rhombohedral In4Ga3As7 (R3m), R3m-ordered, unlike-pair fraction 43% by DFT (PBE) → ΔHf -0.26 eV/atom
cubic holmium arsenide (Fm-3m), +3% (110) biaxial strain by DFT (PBEsol) (remark: not the ground state) → cell volume per atom 24.5 A^3/atom [measured: unstrained HoAs (Fm-3m): volume 24.02 Å³/atom (diffraction)]